Calculated properties

With PBEsol, we obtain for Ge3HfO8 (Immm, No. 71) (under uniaxial strain of +0.75% in the [010] direction) an a of 5.945 angstrom, a cell parameter along the b axis of 6.392 angstrom, a c lattice constant of 6.490 angstrom, a density of 7.061 g/cm³, an average nearest-neighbour interatomic distance of 1.911 angstrom and a shortest O–X distance (X in the first shell) of 1.885 angstrom. With r2SCAN, we obtain for GeScInSe4 (I-4m2, No. 119) an electronic DOS in a window of about ±0.2 eV centered on the Fermi energy of 0.163 states/eV per atom. Calculations on V2O5 (I4/mmm, No. 139) with MACE-MPA-0 (machine-learned potential) yield a V/N of 16.0 A^3/atom. Experimentally, V2O5 (Pmmn) has a volume of 12.91 Å³/atom (diffraction). With HSE06@PBE, we obtain for W2Mo2S3Se5 (P3m1) (+1.6% biaxial strain in the (0001) plane) a calculated band-gap energy of 0.91 eV. With PBE, we obtain for Al2CuCo (Cmme, No. 67) ((001) biaxial strain, ε = +3%) a maximum first-shell bond length around cobalt of 3.124 angstrom. With r2SCAN, we obtain for Ag2SrSi2 (I4/mmm, No. 139) (remark: without LO-TO splitting) a highest Γ-point phonon frequency of 409 cm^-1. With SCAN, we obtain for a sheet of BiGaSe2Te (on the lattice of BiSbSe2Te) (remark: doubtful) an ionization energy of 6.15 eV. With LDA, we obtain for Ti2PbCaO6 (P4/mmm, No. 123) a V/N of 11.4 A^3/atom.